With GGA-PBE, we obtain for Hf2Au (I4/mmm) a volume of 21 A^3/atom. In experiments on it, the volume is 20.19 Å³/atom (diffraction).
With r²SCAN, we obtain for Co2NbSn (I4/mmm) a volume of 14 A^3/atom. As measured, Co2NbSn (Fm-3m) has a volume of 14.56 Å³/atom (diffraction).
With r2SCAN+rVV10, we obtain for Ba2OS (R-3m) a volume of 26 A^3/atom.
With r²SCAN, we obtain for C6P2O5 (C2) a volume of 13 A^3/atom.
With r2SCAN+rVV10, we obtain for Ni2FeTaO6 (R3) a volume of 10 A^3/atom.
Calculations on Fe3Be8Al (I-42d) with r²SCAN yield a volume of 9 A^3/atom.
With r²SCAN, we obtain for chromium antimony triselenide (Pnma) a volume of 24 A^3/atom.
With GGA-PBE, we obtain for HfRuTe (F-43m) (spin-paired calculation) a volume of 21 A^3/atom.
Calculations on Ir2InBi2 (P63/mmc) with r²SCAN yield a volume of 23 A^3/atom.
Calculations on YPtP (P63/mmc) with r²SCAN yield a volume of 19 A^3/atom.
With HSE06, we obtain for RbYW2O8 (P-3m1) a volume of 21 A^3/atom.
With r²SCAN, we obtain for dicalcium ruthenate (Pbca) a volume of 13 A^3/atom. In the lab, Ca2RuO4 (Pbca) shows a volume of 12.69 Å³/atom (diffraction).
Calculations on ZrVF6 (P-31m) with r2SCAN+U yield a volume of 16 A^3/atom. Experiment gives ZrVF6 (Fm-3m) a volume of 16.74 Å³/atom (diffraction).
With r²SCAN, we obtain for KTlRuF6 (I-4m2) a volume of 17 A^3/atom.
With GGA-PBEsol, we obtain for CsAgF5 (P21) a volume of 19 A^3/atom.
With r²SCAN, we obtain for Sc2MgGa2 (P4/mbm) a volume of 20 A^3/atom. In the lab, Sc2MgGa2 (P4/mbm) shows a volume of 20.07 Å³/atom (293 K, diffraction).
With PBE0, we obtain for LiBC2O6 (Pnn2) a volume of 10 A^3/atom.
With r²SCAN, we obtain for β-zirconium nitride chloride a volume of 18 A^3/atom. Experiment gives it a volume of 17.29 Å³/atom (diffraction).
Calculations on Os2VSi (Fm-3m) with GGA-PBE yield a volume of 13 A^3/atom.
Calculations on Hg2ZrOF6 (Fd-3m) with r²SCAN yield a volume of 14 A^3/atom.
Calculations on NpNiGa (P-62m) with r²SCAN yield a volume of 18 A^3/atom.
Calculations on α-silver carbonate with r2SCAN+D4 yield a volume of 13 A^3/atom. When Ag2CO3 (P21/m) is measured, the volume is 12.57 Å³/atom (diffraction).
Calculations on Li2BaSiO4 (I-42m) with r²SCAN yield a volume of 12 A^3/atom. When Li2BaSiO4 (P63cm) is measured, the volume is 12.55 Å³/atom (298 K, diffraction).
Calculations on GeC4F4 (P21212) with r2SCAN+rVV10 yield a volume of 11 A^3/atom.